First-principles data

AlGaMgO₄ (space group #12), point defect Ge_Ga, sublattice concentration 1/6 by PBEsol (remark: doubtful: the cell isn't fully relaxed) -> cell spin magnetic moment 0.778 μ_B, max. atomic spin moment m_s 0.187 μ_B
CdHgO₃Zn (space group #12) by r2SCAN (remark: doubtful) -> hole effective mass m_h* harmonically averaged over directions 0.992 m_e
inverse Heusler AlCoFe₂ (110) surface, t_film = 9.9 Å by optB86b-vdW -> electronic DOS in a window of about ±0.2 eV centered on the Fermi energy 0.915 states/eV per atom, spin polarization near the Fermi level -42.32 %, max. atomic spin moment m_s 2.506 μ_B
Mg₂Si (space group #129) by r2SCAN -> cell volume per atom 19.8 Å³ per atom; vs observed: Mg2Si (Fm-3m): volume 21.34 Å³/atom (diffraction)
BCNb (space group #187) by HSE06 (remark: doubtful: the cell and its end members may not have kept one structure) -> formation energy referenced to the P63/mmc phases of NbB₂ and NbC₂ -264.5 meV atom⁻¹
Al₂CoY, (001)-oriented slab, about 14 Å thick, with germanium in place of the outermost aluminum by r2SCAN -> electronic DOS in a window of about ±0.2 eV centered on the Fermi energy 0.652 states/eV per atom
NbO (space group Pm-3m), Er substituting for Nb, 1 in 12 by HSE06 (remark: doubtful) -> electronic DOS in a window of about ±0.4 eV centered on the Fermi energy 0.314 states/eV per atom, spin polarization near the Fermi level -34.27 %
Ga₅Ta₆ (space group #194), neutral point defect V_Ta (11-fold site), in the tantalum-rich limit, using a cell of 44 atoms by PBEsol -> E_f 2.45 eV